We ran HSE12s on Mo6N [#162] and found that its volume is 14 Å^3/atom. When Zn4AgAu2 [#166] is calculated with PET-MAD-S 1.6 (machine-learned potential), the volume is 17 Å^3/atom. When ZnPdNiIn [F-43m] is calculated with SevenNet-l3i5 (machine-learned potential), the volume is 15 Å^3/atom. We ran MACE-MPA-0 (machine-learned potential) on Ag2MgGeO4 [#82] and found that its volume is 14 Å^3/atom. When Sb2Al2N3P [P3m1] is calculated with HSE06 hybrid DFT, the volume is 15 Å^3/atom. When Ca6SeTeS4 [#5] is calculated with r2SCAN+D3(BJ)-ATM, the volume is 25 Å^3/atom. When Bi2CdZn3P2N8 [#1] is calculated with HSE06 hybrid DFT, the volume is 13 Å^3/atom. When CrTaC [#156] is calculated with HSE12, the volume is 12 Å^3/atom. We ran rMS-RPBEl on AlIrRhTa [#47] and found that its volume is 15 Å^3/atom. We ran rigid-ion Morse (force field) on K2NiF4-type Ca2SiO4 [#139] and found that its volume is 11 Å^3/atom. In the lab, Ca2SiO4 (P21/c) shows a volume of 12.33 Å³/atom (diffraction). We ran DFT (PBEsol) on AlIn3As2Sb2 [#25] (+1% uniaxial strain along [010]) and found that its volume is 30 Å^3/atom. We ran DFT (PBEsol) on Ga4SiGe3O14 [#166] and found that its volume is 9 Å^3/atom.